Simulation summary

compound  space group  system  observed  functional  remark  result
CrSiTe3  R-3  -  ordered moment = 2.8 μB (rhombohedral van der Waals layered, single crystal, for Cr, 2 K, isothermal magnetization)  PBE+rVV10L+U  -  maximum local spin moment 3.564 Bohr magnetons
RuRh2Co2  I4/mmm  (110) surface, 5.6 Å film  -  DFT (PBEsol)  -  mean NN distance 2.457 Å; film thickness (nucleus to nucleus) 3.710 Å; shortest interatomic distance 2.300 Å
ordered Hf0.5Ti0.5NBr  P21/m  -  -  PBE+D3(BJ)  -  calculated band gap 1.1 eV
tetragonal SiS2 (110)  -  9.5 Å thick  -  PBE0@PBE  -  conduction band minimum below the vacuum level 3.6 eV
PtZrSi (110)  F-43m  4.3 Å thick  -  rev-vdW-DF2  -  workfunction 3.8 eV
GeSb2Se2Te2  R3m  Bi_Sb (site 2 of 2), 1/8 substitution  -  SevenNet-0 (machine-learned potential)  doubtful: it includes the strain energy of another functional's geometry  ΔE_sub -0.3 eV
Cu2La  P6/mmm  Na_La, 1/12 substitution  -  DFT (PBEsol)  -  lattice parameter a 4.256 Å; c 3.746 Å; doped-site bond distance d_avg, averaged over the 12 nearest neighbours 3.082 Å; per-atom volume change ΔV/V_0 -0.462 %
Ge2SbBiS5  P3m1  -  -  rev-vdW-DF2  -  lattice parameter a 3.913 Å; c 15.57 Å; density ρ 5.118 g/cc; mean NN distance 2.712 Å; average spacing between adjacent layers 15.57 Å
TiN  P63/mmc  neutral C_i, 36-atom host supercell, N-rich regime  -  DFT (PBE)  doubtful: it includes the strain energy of another functional's geometry  E_f 5.9 eV
NbTa2C3  P-3m1  W_Nb, 1/4 substitution  -  DFT (PBE)  -  DOS within ~0.4 eV of E_F 0.329 states/eV per atom
Cu5Au2 (100)  C2/m  4.4 Å thick  -  DFT (PBEsol)  -  workfunction 5.0 eV
ordered Na0.75Li0.25H2OCl  C2/m  -  -  DFT (PBE)  doubtful  m_h* (harmonic average over directions) 2.853 m_0
SnGeSi10  Cm  -  -  DFT-LDA  -  m_h* (harmonic average over directions) 0.192 m_0; mixing energy relative to GeSi5 and SnSi5 in the Imm2 structure 4.641 meV/atom
Ag2F (11-20)  P-3m1  5.8 Å thick  -  r2SCAN meta-GGA  doubtful: it includes the strain energy of another functional's geometry  surface formation energy 0.8 J m-2
FeMnGe2  P21  -  -  SevenNet-l3i5 (machine-learned potential)  -  E_form -0.2 eV per atom
L12 Pt3Ti (111)  -  6.8 Å thick  -  DFT (PBEsol)  -  DOS within ~0.2 eV of E_F 0.656 states/eV per atom